Calculated properties

| Crystal | Space group | System | Theory | ΔG_pbx (pH 7, 0 V) [eV atom⁻¹] | Fraction of non-O, non-H atoms dissolved or released as gas at pH 7 and 0 V [%] | V(O-containing solid products)/V(parent) at pH 7, E = 0 V |
|---|---|---|---|---|---|---|
| fcc YH2 | - | pH: 7 | a Pourbaix diagram (r2SCAN, with tabulated energies of ions and oxides) | 1.44 | 100 | 0.0 |
| Tl3In2O5(OH)5 | No. 31 | pH: 7 | a Pourbaix diagram (r2SCAN+rVV10, with tabulated energies of ions and oxides) | 0.33 | 60 | 0.6 |